Computed values

Within PW91, NaBiS<sub>2</sub> (sodium bismuth sulfide) (space group R-3m) (remark: doubtful) is found to have a hole effective mass m<sub>h</sub>* harmonically averaged over directions of 0.840 m_e.

Mn<sub>2</sub>PtNi (space group P4/mmm) was studied in DFT-LDA (remark: not the ground state), where its density of states within about 0.2 eV of the Fermi energy equals 0.935 states/eV per atom, its mean Fermi velocity ⟨v<sub>F</sub>⟩ equals 3.334 10⁵ m/s, its spin polarization near the Fermi level equals -9.63 % and its highest spin moment of any atom equals 3.280 μB.

Au4In7Sn (space group P-43m) was studied in r2SCAN+D3(BJ) (remark: doubtful: it includes the strain energy of another functional's geometry), where its ΔH<sub>f</sub> equals -0.26 eV atom⁻¹.

Si2CSn (space group Pmm2) (at 2.5 GPa) was studied in optB88-vdW, where its density of states within about 0.2 eV of the Fermi energy equals 0.258 states/eV per atom and its mean Fermi velocity ⟨v<sub>F</sub>⟩ equals 8.203 10⁵ m/s.

ordered Ge<sub>0.75</sub>Si<sub>0.25</sub> (space group P2<sub>1</sub>/m) was studied in r²SCAN, where its ΔH<sub>f</sub> equals 0.02 eV atom⁻¹.

Hf<sub>2</sub>NbTiO<sub>8</sub> (space group P-42m) was studied in r2SCAN+rVV10, where its magnetic moment equals 0.08 μ_B/atom.

alpha-PbO2-type titanium dioxide was studied in HSEsol, where its calculated E<sub>gap</sub> equals 4.07 eV. In the lab, TiO2 (Pbcn) shows a band gap of 3.18 eV (powder, nanostructure, valence-loss EELS and UV-VIS diffuse reflectance).

Within r2SCAN+rVV10, CoAl3 (space group P4/mmm) (+1.6% biaxial strain in the (001) plane) is found to have an average volume per atom of 13.9 A^3/atom.

AlGaB2As4 (space group P-42m) (on the lattice of AlGaB2P4) was studied in MACE-MPA-0 (machine-learned potential) (remark: without LO-TO splitting), where its highest-frequency Γ mode without LO–TO splitting equals 558 cm⁻¹.

Within GGA-PBE, PbCaZrTiO6 (space group F-43m) is found to have an average volume per atom of 13.2 A^3/atom.

PtLi (space group Pm-3m) was studied in GGA-PBEsol, where its calculated E<sub>gap</sub> equals 0.00 eV.

Within DFT-LDA, L12 scandium trialuminide (lattice fixed to that of ScGa<sub>3</sub>) is found to have a density of states within about 0.2 eV of the Fermi energy of 0.294 states/eV per atom.

Within GGA-PBEsol, Co<sub>2</sub>Pd<sub>2</sub>SiGe (space group P3m1) is found to have an average volume per atom of 12.8 A^3/atom.

Al<sub>7</sub>P<sub>6</sub>As (space group R3m) was studied in GFN1-xTB (tight binding), where its average volume per atom equals 21.5 A^3/atom.

LiNa<sub>2</sub>CuSe<sub>2</sub> (space group P-6m2) ((0001) in-plane biaxial strain of -0.5%) was studied in GGA-PBEsol, where its average volume per atom equals 19.6 A^3/atom.

YInN<sub>2</sub> (space group P4/mmm) was studied in r²SCAN, where its total density of states (TDOS) at E<sub>F</sub> equals 0.006 states/eV per atom.

Li<sub>3</sub>In (space group Fm-3m) (uniaxial [110] strain of +3%) was studied in GGA-PBE, where its average volume per atom equals 18.6 A^3/atom.

MgSe (magnesium selenide) (space group F-43m) (lattice fixed to that of MgS) was studied in GGA-PBE, where its Poisson's ratio (Voigt–Reuss–Hill average) equals 0.442.

Within GGA-PBEsol, YCo<sub>3</sub>B<sub>2</sub> (space group P6/mmm) is found to have an average volume per atom of 10.5 A^3/atom. In the lab, YCo3B2 (P6/mmm) shows a volume of 11.11 Å³/atom (diffraction).

Within revPBE, TiNbGe2 (space group Cmmm) is found to have a density of states within about 0.2 eV of the Fermi energy of 0.513 states/eV per atom and a mean Fermi velocity ⟨v<sub>F</sub>⟩ of 4.178 10⁵ m/s.

Sn<sub>5</sub>C<sub>3</sub> (space group Cm) was studied in optB88-vdW, where its ΔH<sub>f</sub> equals 1.01 eV atom⁻¹.

Within r²SCAN, 2H-silver (+1.5% (11-20) biaxial strain, out-of-plane dimension fixed) (remark: doubtful: the k-mesh, or the interpolation on it, may be too coarse) is found to have a total energy per atom referenced to zero strain of 5.445 meV/atom and a half-trace of the in-plane stress tensor (compression negative) of 3.189 GPa.

Within GGA-PBEsol, a two-dimensional structure of PbSc<sub>2</sub>Te<sub>4</sub> is found to have an average distance from each atom to its closest neighbor of 2.936 Å, a thickness d from the bottommost to the topmost atom of 10.68 Å, a cell length a of 4.194 Å and a Sc-site bond length averaged over the 6 nearest neighbours of 2.930 Å.

Within r²SCAN, SrSc<sub>2</sub>ZrO<sub>6</sub> (space group R32) is found to have a calculated E<sub>g</sub>^dir of 3.718 eV.

Within r²SCAN, Ga<sub>4</sub>AsSb<sub>2</sub>P (space group Pm) (lattice fixed to that of In<sub>4</sub>AsSb<sub>2</sub>P) is found to have an average distance from each atom to its closest neighbor of 2.628 Å and a Ga-site bond length averaged over the 4 nearest neighbours of 2.725 Å.

Pt<sub>2</sub>InAs (space group Pmn2<sub>1</sub>) was studied in r²SCAN (remark: doubtful: it includes the strain energy of another functional's geometry), where its ΔH<sub>f</sub> equals -0.45 eV atom⁻¹.

ordered Sn<sub>0.4375</sub>Ge<sub>0.125</sub>Si<sub>0.4375</sub> (space group P3m1) was studied in r²SCAN, where its cell length a equals 4.192 Å, its c equals 27.84 Å, its calculated density equals 4.596 g cm⁻³ and its average distance from each atom to its closest neighbor equals 2.529 Å.

Within GGA-PBEsol, ZrC (space group P63mc) (-2% biaxial strain in the (0001) plane) is found to have a cell length a of 3.577 Å, a c of 45.59 Å, a calculated density of 5.428 g cm⁻³, an average distance from each atom to its closest neighbor of 2.167 Å, a distance from carbon to the closest atom in its first coordination shell of 2.155 Å and a longest C–neighbour distance in the first coordination sphere of 2.203 Å. Measurements on unstrained ZrC (cubic, NaCl-type, Fm-3m) find a density of 6.51 g/cm³ (X-ray density).

ZnTeO<sub>4</sub> (space group Pnma) was studied in HSE03, where its calculated E<sub>g</sub>^dir equals 2.481 eV.

ordered AlP<sub>0.5</sub>As<sub>0.5</sub> (space group R3m) was studied in r²SCAN (remark: doubtful: it includes the strain energy of another functional's geometry), where its ΔH<sub>f</sub> equals -0.69 eV atom⁻¹.

NbWMo<sub>2</sub>S<sub>8</sub> (space group P3m1) ((0001) in-plane biaxial strain of +2%) was studied in GFN1-xTB (tight binding), where its average volume per atom equals 17.7 A^3/atom.

Within GGA-PBE, cubic perovskite cesium tin bromide (0.5 GPa) is found to have an average volume per atom of 40.0 A^3/atom.